cesium sodium indium bromide Cs<sub>2</sub>NaInBr<sub>4</sub> (space group P2/m) by HSE06 → V/N 40.4 Å3/atom
PdNi<sub>2</sub>Sn<sub>4</sub> intermetallic (space group R-3m), at 4 GPa by MACE-MPA-0 (machine-learned potential) → V/N 19.0 Å3/atom
La<sub>4</sub>Zn intermetallic (space group I4/mmm) by r2SCAN → V/N 32.9 Å3/atom
bismuth phosphate (space group I4<sub>1</sub>/a) by PBEsol → V/N 11.7 Å3/atom [expt.: BiPO4 (P21/m): volume = 13.44 Å³/atom (diffraction)]
Ga<sub>5</sub>Al<sub>2</sub>P<sub>3</sub>Sb<sub>4</sub> (space group R3m), at 1.5 GPa by HSE06 → V/N 24.6 Å3/atom
Sr<sub>4</sub>S<sub>3</sub>Se (space group P4/mmm), at 0.5 GPa by r2SCAN-L → V/N 27.9 Å3/atom
Zn<sub>3</sub>Ge<sub>3</sub>P<sub>3</sub>Sb<sub>2</sub>As (space group Cm) by PBEsol → V/N 22.8 Å3/atom
SrLaAgSSe<sub>2</sub> (space group Cmcm) by HISS+SOC → V/N 26.4 Å3/atom